Calculated properties

Within r²SCAN, the (001) surface plane of monoclinic Co5Ir2 (C2/m, no. 12) (11.2 Å film) (remark: doubtful: two programs disagree under PBEsol) is found to have a magnetic moment of 1.7 μB/atom. monoclinic NbTaIn2O8 (P2, no. 3) was studied in GW (G0W0@HSE06), where its calculated band gap equals 5.5 eV. Within PBEsol+DMFT, a neutral Fe-on-Zr antisite in Zr2Fe3Ni (R-3m) (24-atom cell) (remark: not the ground state) is found to have a largest lasting moment of a d shell in the paramagnet of 2.150 μB and a largest instantaneous moment of a d shell of 2.505 μB. Within WC, the (100) surface of TlIn4I5 (Immm) (4.8 Å film) is found to have an electron affinity of 2.5 eV. Within HSE06, a Pb_Ga center in hexagonal GaNb3C2 (P6_3/mmc, no. 194) (1 in 8) is found to have a density of states within about 0.4 eV of the Fermi level of 0.223 states/eV per atom. The (10-10) surface plane of hexagonal In5PtY3 (P-62m, no. 189) (6.4 Å film) was studied in LDA (remark: doubtful), where its density of states within about 0.2 eV of the Fermi level equals 0.957 states/eV per atom. Within MGGAC, the (11-20) surface plane of trigonal SnYCsCl6 (P312, no. 149) (7.2 Å film) is found to have a calculated band gap of 4.6 eV. Within PBEsol, a Bi_Te center (next to 4 Ag and 2 Sb) in monoclinic Ag3SbTe4 (C2/m, no. 12) (1 in 12) is found to have a density of states within about 0.4 eV of the Fermi level of 0.429 states/eV per atom. The (100) surface plane of monoclinic Zn6AuPt2 (C2/m, no. 12) (8.1 Å film) was studied in HSE12s, where its density of states within about 0.2 eV of the Fermi level equals 0.300 states/eV per atom. Within r²SCAN, a V_Se× center in rhombohedral CaSrSSe (R3m, no. 160) (28-atom cell) is found to have a calculated widest gap near the Fermi level of 2.204 eV and a calculated gap between filled and empty levels of 0.339 eV. Within r²SCAN, a Br_S center (site 7 of 12) in monoclinic GeS2 (germanium disulphide) (Pc, no. 7) (1 in 24) is found to have a largest spin moment on one atom of 0.266 μB. Within PBEsol, a film, in (10-10) orientation, of ZnMo2 (about 12 Å thick ({211} on the underlying cubic axes), with Al for the outermost Mo) is found to have a work function of 4.6 eV. Within PBEsol, a film, in (010) orientation, of OsMgO4 (about 13 Å thick ({110} on the underlying tetragonal axes), with Se for the outermost O) is found to have a magnetic moment of 0.1 μB/atom. Within HSE06, the (110) surface plane of cubic SnCr4S8 (F-43m, no. 216) (10.6 Å film) is found to have a largest spin moment on one atom of 3.003 μB. Within LDA, tetragonal SnCu2Sc2 (P4/mbm, no. 127) is found to have a density of states within about 0.2 eV of the Fermi level of 0.520 states/eV per atom. A sheet of ZrPt4S5Se5 (Cm) (1 layer) was studied in r²SCAN+D3(BJ), where its mean distance to the nearest neighbour equals 2.448 Å, its height between the outermost atoms equals 3.117 Å, its lattice constant a equals 3.634 Å and its lattice constant b equals 30.70 Å. The (110) surface plane of tetragonal Zn3CoTi4 (P4/mmm, no. 123) (10.7 Å film) was studied in PBEsol, where its work function equals 4.3 eV. Within HSE06, a Te_Br center in monoclinic HPbSeBr (C2/m, no. 12) (1 in 6) is found to have a calculated widest gap near the Fermi level of 1.707 eV, a calculated gap between filled and empty levels of 0.000 eV, a net spin moment of the cell of 1 μB and a largest spin moment on one atom of 0.406 μB. As measured, undoped Sr2SnO4 (Cmce) has an optical gap of 4.6 eV (roughly, at an unstated temperature, by optical absorption). Within LC-ωPBE, a Se_O center (site 2 of 3) in tetragonal Sr2SnO4 (distrontium stannate) (P4_2/ncm, no. 138) (1 in 16) is found to have a calculated widest gap near the Fermi level of 8.152 eV and a calculated gap between filled and empty levels of 8.152 eV. Within PBEsol, L11 PdAg (R-3m) is found to have a density of states within about 0.4 eV of the Fermi level of 0.494 states/eV per atom. Within r²SCAN, an Au_Co center (site 4 of 4) in trigonal AlNiCo8Nb2 (P3m1, no. 156) (1 in 24) (remark: doubtful) is found to have a substitution energy of 0.8 eV. hexagonal Al2Fe3Si (P6_3/mmc, no. 194) was studied in HSE06, where its magnetic moment equals 1.1 μB/atom. Within LDA, Cs2PtF6 (P-3m1) is found to have a calculated widest gap near the Fermi level of 2.528 eV and a calculated gap between filled and empty levels of 2.528 eV. Within PBEsol, trigonal Ti2ZrN3 (P-3m1, no. 164) is found to have a density of states within about 0.4 eV of the Fermi level of 0.377 states/eV per atom.